{"compound": "PtS2", "space_group": "P-3m1", "lab value": "PtS2 (P-3m1): highest zone-centre phonon = 343 cm⁻¹ (film, Raman)", "method": "PBE+D3(BJ)", "remark": "without LO-TO splitting", "highest-frequency Γ mode without LO–TO splitting [cm⁻¹]": 331}
{"compound": "ordered Mg0.5Zn0.5O", "space_group": "P-4m2, tetragonal", "system": "F_{O}, 1 in every 16 substituted", "method": "PBE", "a-axis length [Å]": 3.304, "cell length c [Å]": 4.592, "mean dopant–neighbour distance over the 4 closest atoms [Å]": 2.203, "ΔV/V (per-atom volumes) [%]": 2.173}
{"compound": "In2Ga3AlAs6", "space_group": "Cm", "method": "r²SCAN+rVV10", "remark": "doubtful: it includes the strain energy of another functional's geometry", "formation energy [eV per atom]": -0.4}
{"compound": "BiSb3Se3Te3", "space_group": "Pm, monoclinic", "method": "HSE06@PBE", "calculated largest spacing between adjacent energy levels near the Fermi level [eV]": 0.377, "calculated energy gap between occupied and unoccupied states [eV]": 0.377}
{"compound": "In2CTe (11-20)", "space_group": "R3m, rhombohedral", "system": "8.0 Å thin film", "method": "PBEsol", "remark": "doubtful: it includes the strain energy of another functional's geometry", "specific surface energy [J/m²]": 0.5}
{"compound": "potassium bromide", "space_group": "Pm-3m, cubic", "system": "Te_{Br}, 1 in every 16 substituted", "method": "LDA", "net spin magnetic moment per cell [μB]": 1, "largest local magnetic moment (spin contribution) [μB]": 0.808}
{"compound": "Li2Ba2CS", "space_group": "P-6m2, hexagonal", "system": "neutral V_{S}, 24-atom simulation cell, with respect to the elemental phases", "method": "PBEsol", "formation energy [eV]": 4.6}
{"compound": "La2Be3As4", "space_group": "P-6m2, hexagonal", "method": "MACE-MPA-0 (machine-learned potential)", "formation energy [eV per atom]": -0.6}
{"compound": "ordered Bi2Se1.5Te1.5", "space_group": "P2/m, monoclinic", "system": "freestanding sheet, 1-layer-thick film", "method": "PBE+D3(BJ)", "ionization potential (IP) [eV]": 5.6}
{"compound": "MgO", "space_group": "Fm-3m", "system": "(110) surface, 13.4 Å film", "lab value": "MgO (Fm-3m): electron affinity = 1 eV", "method": "RPBE+D3", "conduction band minimum below the vacuum level [eV]": 2.3}
{"compound": "AlY2Si2 (100)", "space_group": "Immm, orthorhombic", "system": "10.2 Å thin film", "method": "r²SCAN", "electron work function [eV]": 3.6}
{"compound": "dhcp copper (0001)", "system": "6.2 Å thin film", "method": "PBEsol", "remark": "doubtful", "average distance from each atom to its closest neighbor [Å]": 2.502, "shortest interatomic distance [Å]": 2.502}
{"compound": "kotulskite (palladium monotelluride)", "space_group": "P6_3/mmc, hexagonal", "system": "Au_{Pd}, 1 in every 16 substituted", "method": "r²SCAN+rVV10", "N(E) within ~0.4 eV of EF [states/eV per atom]": 0.499}
{"compound": "ordered Ba0.5Sr0.5ZrO3", "space_group": "I-42m, tetragonal", "method": "PBE", "formation energy [eV per atom]": -3.3}
{"compound": "B3N2P", "space_group": "Cm, monoclinic", "method": "PBE0@PBE", "calculated largest spacing between adjacent energy levels near the Fermi level [eV]": 2.582, "calculated energy gap between occupied and unoccupied states [eV]": 2.582}
{"compound": "Nb2TaP3", "space_group": "Cm, monoclinic", "system": "neutral V_{Nb} (site 2 of 4), 36-atom simulation cell", "method": "PBEsol", "remark": "doubtful", "net spin magnetic moment per cell [μB]": 0.007, "largest local magnetic moment (spin contribution) [μB]": 0.001}
{"compound": "corundum-type indium(III) oxide (0001)", "system": "4.8 Å thin film", "method": "PBE+D3(BJ)", "remark": "doubtful: it includes the strain energy of another functional's geometry", "specific surface energy [J/m²]": 1.4}
{"compound": "Ga2PN", "space_group": "C2/m, monoclinic", "method": "PBEsol", "remark": "doubtful: it relaxed to a cell whose proportions differ from the given one's by over 8%", "N(E) within ~0.4 eV of EF [states/eV per atom]": 0.076, "enthalpy of mixing ΔH_mix from the R-3m end members GaP and GaN [meV atom⁻¹]": -23.23}
{"compound": "Al2InAs3", "space_group": "P3m1, trigonal", "system": "Si_{Al} (site 2 of 2), 1 in every 8 substituted", "method": "PW91", "remark": "doubtful: it includes the strain energy of another functional's geometry", "substitution energy E_sub [eV]": 1.8}
{"compound": "BaSiN2", "space_group": "Cmce, orthorhombic", "lab value": "volume = 15.09 Å³/atom (150 K, diffraction)", "method": "PBEsol", "average volume per atom [Å3/atom]": 15}
{"compound": "ZrSSe", "space_group": "P-3m1", "method": "PBE+D3(BJ)", "average volume per atom [Å3/atom]": 22}
{"compound": "Ga3Se2S", "space_group": "Cm, monoclinic", "system": "freestanding sheet, layer count 2", "method": "HSE06@PBE", "ionization potential (IP) [eV]": 6.0}
{"compound": "SnGeSeTe", "space_group": "R3m", "method": "PBE", "calculated band-gap energy [eV]": 0.4}
{"compound": "ordered Ta0.25Nb0.75N", "space_group": "C2, monoclinic", "method": "AM05", "average volume per atom [Å3/atom]": 11}